First-principles data

| crystal | symmetry | functional | remark | result | experiment |
|---|---|---|---|---|---|
| Mg2Sn5S5Se2 | R3m | OFR2 | - | calculated band-gap energy 0.00 eV | - |
| LaNi4Al | Cmmm | BLYP | doubtful: it includes the strain energy of another functional's geometry | formation enthalpy -0.47 eV per atom | LaNi4Al (alloy, P6/mmm): formation enthalpy = -283.2 kJ/mol, or -0.4892 eV/atom (298.15 K, solution calorimetry in HCl) |